First-principles data

1. LiScZn₄Ge₄ (lithium scandium zinc germanide) (P4mm), in the unit cell of LiLaZn₄Ge₄: GGA-PBE computed energy gap 0.0 eV
2. ordered GaSb₀.₂₅As₀.₇₅ (R3m): GFN1-xTB (tight binding) atomic volume 25 Å3/atom
3. ordered AgBr₀.₅I₀.₅ (C2/m), [010]–[100] shear strain: +3.6%: GGA-PBE average electron effective mass 0.18 mₑ
4. PbAl₂HfO₆ (lead aluminum hafnium oxide) (R32): GGA-PBE formation energy per atom -2.5 eV per atom
5. marcasite-type cobalt diarsenide, +2% strain along [100], no Poisson relaxation: GGA-PBE mean distance to the closest neighbouring atom 2.368 angstrom, minimum first-shell distance around Co 2.368 angstrom, longest center-to-vertex distance in the Co coordination polyhedron 2.393 angstrom
6. K₂SbNbO₆ (Fm3̄m): GGA-PBEsol compression modulus 179 GPa
7. ScCr₂ intermetallic (P6₃/mmc): GGA-PBEsol DOS near EF (about ±0.4 eV) 1.361 states/eV per atom
8. B2 potassium bromide: GGA-PBEsol compression modulus 19 GPa; vs observed: bulk modulus 17 GPa (CsCl structure, high-pressure phase, equation-of-state fit extrapolated to zero pressure, high-pressure X-ray diffraction)
9. IrCoCu₂Al₄ intermetallic (Cmm2): MACE-MPA-0 (machine-learned potential) formation energy per atom -0.5 eV per atom
10. MnFeNi₆ intermetallic (P4/mmm), +1% (001) biaxial strain: GGA-PBE DOS near EF (about ±0.2 eV) 0.718 states/eV per atom, spin polarization near EF -36.02 %, maximum atom-resolved spin moment 3.216 μB, strain energy 1.706 meV per atom, average in-plane normal stress (+ tensile, − compressive) 2.377 GPa
11. Na4Co3O6 (Cm): PBE+U maximum atom-resolved spin moment 2.670 μB
12. stannite CZTSe, pressure: 8 GPa: MACE-MPA-0 (machine-learned potential) atomic volume 21 Å3/atom; vs observed: Cu2ZnSnSe4 (I-42m) at ambient pressure: volume 22.93 Å³/atom (diffraction)
13. Mg₆AlSn intermetallic (P6̄m2), +2.25% (112̄0) biaxial strain: GGA-PBE atomic volume 23 Å3/atom
14. Ti₂MoAlC₂ (titanium molybdenum aluminum carbide) (P6₃mc), -1% (112̄0) biaxial strain: GGA-PBE DOS near EF (about ±0.4 eV) 0.350 states/eV per atom, strain energy 3.206 meV per atom, average in-plane normal stress (+ tensile, − compressive) -4.122 GPa
15. Ni₅S₈ (nickel sulfide) (C2/m), -1% (001) biaxial strain: GGA-PBEsol DOS near EF (about ±0.4 eV) 0.574 states/eV per atom
16. ordered Mg₀.₂₅Cd₀.₂₅Zn₀.₅O (Pm), +1% (100) biaxial strain: GGA-PBE average electron effective mass 0.16 mₑ
17. Pb5S2SeTe2 (R3m): GGA-PBEsol density ρ 7.574 g cm⁻³, mean distance to the closest neighbouring atom 2.846 angstrom, a-axis length 5.233 angstrom, unit-cell parameter c 39.78 angstrom, average distance from the Pb site to its 4 nearest neighbors 2.985 angstrom
18. Co3NiSi8 (R-3m), -1% biaxial strain in the (0001) plane: GGA-PBEsol relative change in the (0001) interplanar spacing 0.784 %
19. ordered Mg₀.₇₅Cd₀.₁₂₅Zn₀.₁₂₅O (P4/mmm), +2% strain along [001], no Poisson relaxation: SevenNet-l3i5 (machine-learned potential) strain energy 3.058 meV per atom, uniaxial stress (+ tensile, − compressive) 4.556 GPa
20. MgGeO₃ (magnesium metagermanate) (R32): MACE-MPA-0+D3(BJ) (machine-learned potential) (remark: without LO-TO splitting) ω_max(Γ) 685 cm⁻¹; vs observed: MgGeO3 (R-3): highest zone-centre phonon 719 cm⁻¹ (powder, 293 K, Raman spectroscopy)
21. spinel CuCr₄FeS₈: r²SCAN net magnetic moment μ 0.5 μ_B/atom; vs observed: Fe0.5Cu0.5Cr2S4 (alloy, F-43m): saturation moment per atom 0.4571 μB (4 K, SQUID magnetometry)
22. CdI2-type tin(IV) selenide, +2.25% strain along [112̄0], no Poisson relaxation: PET-OMat-S+D3(BJ) (machine-learned potential) lowest ω_opt(Γ) (< 0 if imaginary) 117.1 cm⁻¹
23. La₃Pt₂ intermetallic (R3̄), in the unit cell of La₃Rh₂: GGA-PBEsol DOS near EF (about ±0.4 eV) 0.909 states/eV per atom
24. As₂Se₃ (arsenic(III) selenide), 2D form, -1.2% in-plane uniaxial strain perpendicular to the shortest lattice vector: GGA-PBEsol electron affinity (EA) 4.6 eV